Compound, Symmetry, Case, Theory, Remark, Result, experimental value
HfTi₄C₅, R3̄m, -, PET-OMat-S (machine-learned potential), -, formation enthalpy -0.9 eV atom⁻¹, -
NiPd₂Fe, P4/mmm, +1% biaxial strain in the (001) plane, r2SCAN, -, ⟨σ∥⟩ (tension positive) 1.795 GPa, -
AlGeTe₃, P3̄1m, -, r2SCAN+rVV10, -, directionally averaged hole effective mass (harmonic mean) 0.318 m₀, -
HfZrO4, I41/a, -, r2SCAN, -, volume 11 Å^3/atom, -
SrV2O4, Cmcm, -, optPBE-vdW, -, magnetization M 0.5 μ_B/atom, -
ScBr₂I, C2/m, -2.4% biaxial strain in the (001) plane, HSE06+D3, -, volume 34 Å^3/atom, -
Cs₂RbSbF₆, Fm3̄m, -, HSE06, -, theoretical band-gap energy 5.2 eV, -
CsNiIrCl₆, P312, -, SevenNet-l3i5+D3(BJ) (machine-learned potential), without LO-TO splitting, highest optical phonon frequency at Γ 337 cm^-1, -
Hf3Pd5, P4/mmm, -, BEEF-vdW, -, bulk modulus K 151 GPa, -
Pd₂CuIn, P4/mmm, -, PBEsol, -, bulk modulus K 162 GPa, -
Fe₂PtPd₃Ir₂, Pmmm, -, MS-B86bl, -, density of states within about 0.2 eV of the Fermi energy 0.901 states/eV per atom; near-EF spin polarization 5.80 %; maximum site-projected spin moment 3.353 Bohr magnetons, -
KNaBeGeCl₆, R3, +1% biaxial strain in the (0001) plane, r2SCAN, -, strain energy per atom 0.278 meV per atom; ⟨σ∥⟩ (tension positive) 0.195 GPa, -
GeSnSTe, P2₁/m, -, PET-OMAD-S (machine-learned potential), -, volume 25 Å^3/atom, -
Ir2Sb5O12, C2/m, -, PBEsol, -, volume 13 Å^3/atom, -
CrB-type zirconium monosilicide, -, +2.25% uniaxial strain along [100], r2SCAN, -, density of states within about 0.2 eV of the Fermi energy 0.256 states/eV per atom; mean Fermi speed 4.886 10⁵ m/s; strain energy per atom 4.789 meV per atom; uniaxial stress σ (positive in tension) 3.887 GPa, -
MgIr₂CoC, P4/mmm, -, SevenNet-l3i5 (machine-learned potential), -, formation enthalpy 0.0 eV atom⁻¹, -
Nb₃Al₂Mo₃, Immm, -, r2SCAN, -, theoretical band-gap energy 0.0 eV, -
C₉H₈BrNO, P1̄, -, r2SCAN+D3(BJ), -, theoretical smallest direct gap 3.182 eV, -
Sc₂MnAgC, P4/mmm, -, PET-OMat-S (machine-learned potential), not the ground state, polycrystalline shear modulus in the Voigt-Reuss-Hill approximation 65.15 GPa; polycrystalline Young's modulus (Hill) 159.4 GPa; elastic stiffness c11 211.3 GPa; elastic stiffness c12 24.84 GPa; elastic stiffness c13 31.89 GPa; elastic stiffness c33 272.7 GPa, -
LaCuF6, R-3m, -, mBJ, -, magnetization M 0.2 μ_B/atom, -
Li2CdGeS4, I-42m, -, HSE06, -, formation enthalpy -0.9 eV atom⁻¹, -
PbGe2F6, C2/m, -, r2SCAN, -, volume 17 Å^3/atom, -
Ti₃Mo₅, P4/mmm, on the lattice of Ti3Co5, r2SCAN, -, average nearest-neighbor distance ⟨dNN⟩ 2.544 Å; average of the 14 shortest interatomic distances from the Mo site 2.722 Å, -
K2MnGeF6, R-3, spins up-up-down, r2SCAN50, -, maximum site-projected spin moment 4.688 Bohr magnetons, -
Mg₂GeS₄, Fd3̄m, -, HSE06, -, theoretical smallest direct gap 1.324 eV; directionally averaged hole effective mass (harmonic mean) 0.436 m₀, -
Mn₄Co₈SnPb₃, Pm3̄m, "+1.6% uniaxial strain along [001], other dimensions held", MACE-MPA-0 (machine-learned potential), -, strain energy per atom 2.235 meV per atom; uniaxial stress σ (positive in tension) 3.091 GPa, -
FeIr₃, Pm3̄m, -, HISS, not the ground state; doubtful, theoretical band-gap energy 0.0 eV, -
Bi₈Te₃, R3̄m, -2% uniaxial strain along [0001], GFN1-xTB (tight binding), -, volume 32 Å^3/atom, -
Zr₂Hf₂Ge₃, C2/m, on the lattice of Zr2Ti2Ge3, r2SCAN-L, -, density of states within about 0.2 eV of the Fermi energy 0.491 states/eV per atom, -
CaRhO, P42/mmc, -, r2SCAN, -, theoretical band-gap energy 0.0 eV, -
FePSe₄, C2/m, -, LDA, -, magnetization M 0.2 μ_B/atom, -
LaGaO₃ (lanthanum gallium oxide), Pm3̄m, -, r2SCAN, -, volume 12 Å^3/atom, LaGaO3 (Pnma): volume 11.78 Å³/atom (diffraction)